| Crystal | Space group | measured | Method | Result |
|---|---|---|---|---|
| K2SnGeH6 | Pmc21 | - | r2SCAN+rVV10 | crystal density 2.69 g/cc; energy relative to the most stable decomposition products 18 meV atom⁻¹; cohesive energy 2.50 eV atom⁻¹ |
| wurtzite-derived magnesium germanium nitride | - | MgGeN2 (Pna21): band gap 4.28 eV (film, optical transmittance) | evGW0 | theoretical energy gap 4.87 eV |
| lithium tetrabromogallate | P2₁/c | - | r2SCAN+rVV10 | electron effective mass 0.62 mₑ |
| intermetallic WNiPt | Imm2 | - | phonons alone in PBEsol, at 300 K | electron mean free path λ (300 K) 6.2 nm |